{"compound": "rhombohedral sodium metaniobate", "space_group": "R3c", "method": "PBE", "atomic volume [A^3/atom]": 12, "expt.": "volume 11.93 Å³/atom (84 K, diffraction)"}
{"compound": "In3Se2S", "system": "2D slab, strained +1% along both in-plane axes", "method": "r²SCAN", "total energy per atom referenced to zero strain [meV per atom]": 1.544, "average in-plane stress (tensile positive) [N/m]": 0.746}